DFT results

Q: What does r2SCAN give for OTi₃ (space group P6₃22)?
A: The ΔH_f is -1.5 eV per atom.

Task: estimate the r2SCAN result for Hg₂Mg₄Rh₅ (space group I4/mmm).
Answer: crystallographic density D_x 9.62 g/cm^3, energy above the convex hull of competing phases 64 meV/atom, crystal binding energy relative to isolated atoms 3.48 eV per atom and DOS at E_F 0.45 per eV per atom

Task: estimate the r2SCAN result for Al₂O₇Si₂ (space group P2₁/c).
Answer: V/N 10 A^3/atom

Q: What does r2SCAN give for C₂Hf₃Tl₂ (space group P3̄m1)?
A: The Wulff-shape surface energy Σγ_hkl A_hkl/ΣA_hkl is 1.15 J/m², the fractional area of the dominant set of symmetry-equivalent faces on the Wulff polyhedron is 44 %, the flatness of the equilibrium crystal habit is 2.02, the elongation of the Wulff polyhedron is 1, the sphericity of the Wulff shape is 0.80 and the energy of formation of a 5 nm nanocrystal is -0.492 eV per atom.

Q: What does r2SCAN give for C₂CsLaO₆ (space group C2/c)?
A: The magnetization M is 0.0 μ_B/atom.

Task: estimate the r2SCAN+rVV10, without spin-orbit coupling, averaged at 300 K, over all directions result for NaO₃RbTe (space group P2₁/c).
Answer: mean hole effective mass m_h* 2.40 m_0

Q: What does r2SCAN+rVV10 give for RaPb2TeSe2 (space group P-3m1)?
A: The E_b (hydrogenic donor) is 1.1 meV, the effective donor Bohr radius a_D is 110.5 angstrom and the effective static dielectric constant seen by a point charge is 59.7.

Q: What does r2SCAN give for La₂PbPd₂ (space group P4/mbm)?
A: The V/N is 25 A^3/atom.
When it is measured, the volume is 24.87 Å³/atom (diffraction).

Task: estimate the r2SCAN result for Ca2Sn3GeP4 (space group C2/m).
Answer: bulk modulus 49 GPa

Q: What does r2SCAN+rVV10 give for CdMgS₄Si(1 1 2) (space group I4̄)?
A: The surface formation energy is 0.7 J/m².

Q: What does r2SCAN give for AgAuSe(1 1 1̄) (space group C2/m)?
A: The surface formation energy is 0.3 J/m².

Q: What does HSE06 give for Sb₂SiTe₄ (space group R3̄m)?
A: The calculated minimum direct band gap is 0.28 eV.